{"compound": "ordered Al0.5In0.5B3N2P2", "space_group": "Pm", "method": "r2SCAN+D3(BJ)", "volume per atom [Å³/atom]": 13.3}
{"compound": "ordered Hf0.75Ti0.25S2", "space_group": "P2/m", "method": "PBE+D3(BJ)", "volume per atom [Å³/atom]": 20.8}
{"compound": "ordered Mg0.5Zn0.5SiO3", "space_group": "Cm", "method": "rigid-ion Morse (force field)", "remark": "doubtful: it relaxed to a cell whose proportions differ from the given one's by over 8%", "volume per atom [Å³/atom]": 10.8}
{"compound": "ordered MoS0.5Se1.5", "space_group": "Cm", "method": "optB88-vdW", "volume per atom [Å³/atom]": 20.6}
{"compound": "Cl6 Cs1 In1 Li1 Rb1", "space_group": "R3m", "method": "PBEsol", "volume per atom [Å³/atom]": 26.8}
{"compound": "ordered Al0.75In0.25N", "space_group": "P-43m", "method": "r2SCAN+D4", "volume per atom [Å³/atom]": 11.5}
{"compound": "HgTe (mercury telluride)", "space_group": "F-43m", "method": "r2SCAN", "volume per atom [Å³/atom]": 35.6, "experimental value": "volume 33.50 Å³/atom (diffraction)"}
{"compound": "Ti4AuZn intermetallic", "space_group": "C2/m", "method": "PET-OMat-S (machine-learned potential)", "volume per atom [Å³/atom]": 16.8}
{"compound": "YCuZn2 intermetallic", "space_group": "Fm-3m", "method": "PW91", "volume per atom [Å³/atom]": 16.6}
{"compound": "B1 CsCl", "method": "PBEsol", "volume per atom [Å³/atom]": 40.8, "experimental value": "volume 43.24 Å³/atom (diffraction)"}
{"compound": "K2NiO2 (potassium nickel oxide)", "space_group": "I4/mmm", "method": "SevenNet-0+D3(BJ) (machine-learned potential)", "volume per atom [Å³/atom]": 19.7, "experimental value": "volume 20.06 Å³/atom (diffraction)"}
{"compound": "CuSnO2 (copper tin oxide)", "space_group": "P4mm", "method": "PBE+D3(BJ)", "volume per atom [Å³/atom]": 15.3}
{"compound": "zircon-type YAsO4", "space_group": "I41/amd", "method": "LDA", "volume per atom [Å³/atom]": 12.8, "experimental value": "volume 12.40 Å³/atom (diffraction)"}
{"compound": "Ti3MoN2", "space_group": "Imm2", "method": "r2SCAN", "volume per atom [Å³/atom]": 12.5}
{"compound": "PtHgPb4 intermetallic", "space_group": "I422", "method": "PET-OMat-S (machine-learned potential)", "volume per atom [Å³/atom]": 27.3}
{"compound": "ordered HfTe0.25Se1.5S0.25", "space_group": "P3m1", "method": "rev-vdW-DF2", "volume per atom [Å³/atom]": 25.8}
{"compound": "Ba2SrPbO (barium strontium lead oxide)", "space_group": "P4/mmm", "method": "PBE", "volume per atom [Å³/atom]": 31.8}
{"compound": "LaTiTaO6 (lanthanum titanium tantalum oxide)", "space_group": "P312", "method": "MACE-MPA-0 (machine-learned potential)", "volume per atom [Å³/atom]": 13.8}
{"compound": "NiZnAl4 intermetallic", "space_group": "I422", "method": "PBEsol", "volume per atom [Å³/atom]": 14.6}
{"compound": "MgHg2 intermetallic", "space_group": "C2/m", "method": "PBEsol", "volume per atom [Å³/atom]": 21.1, "experimental value": "MgHg2 (I4/mmm): volume 21.60 Å³/atom (diffraction)"}
{"compound": "Bi1 I1 O1", "space_group": "Pnma", "method": "r2SCAN", "volume per atom [Å³/atom]": 26.6, "experimental value": "Bi1 I1 O1 (P4/nmm): volume 24.16 Å³/atom (diffraction)"}
{"compound": "Mg2LiNi3In2", "space_group": "P-4m2", "method": "PBEsol", "volume per atom [Å³/atom]": 14.7}
{"compound": "Cs2Hg2Sb2Se3S3", "space_group": "Cm", "method": "PET-OMat-S (machine-learned potential)", "volume per atom [Å³/atom]": 32.9}
{"compound": "MnFe3 intermetallic", "space_group": "Cmmm", "method": "PET-OMat-S (machine-learned potential)", "volume per atom [Å³/atom]": 11.3}
{"compound": "TaTe4 (tantalum telluride)", "space_group": "P4/mcc", "method": "PBE", "volume per atom [Å³/atom]": 30.2, "experimental value": "TaTe4 (P4cc): volume 28.89 Å³/atom (diffraction)"}
{"compound": "ZrCl (zirconium chloride)", "space_group": "R-3m", "method": "PBE+D3(BJ)", "volume per atom [Å³/atom]": 22.2, "experimental value": "volume 22.37 Å³/atom (diffraction)"}
{"compound": "ordered Sn0.5Ge0.5HfO4", "space_group": "Imm2", "method": "PBEsol", "volume per atom [Å³/atom]": 11.7}
{"compound": "zinc-blende CdS", "method": "PBE+D4", "volume per atom [Å³/atom]": 25.6, "experimental value": "volume 24.81 Å³/atom (diffraction)"}
{"compound": "Hg3In", "space_group": "Pmmn", "method": "PBE", "volume per atom [Å³/atom]": 27.2}
{"compound": "CuZr2 intermetallic", "space_group": "I4/mmm", "method": "PBEsol", "volume per atom [Å³/atom]": 18.7, "experimental value": "volume 19.33 Å³/atom (diffraction)"}
{"compound": "alpha-MoB2", "space_group": "P6/mmm", "method": "PET-OMat-S (machine-learned potential)", "volume per atom [Å³/atom]": 8.8, "experimental value": "volume 8.14 Å³/atom (diffraction)"}
{"compound": "Ge1 N4 Si1 Sn1", "space_group": "P21/m", "method": "PET-OMat-S (machine-learned potential)", "volume per atom [Å³/atom]": 13.3}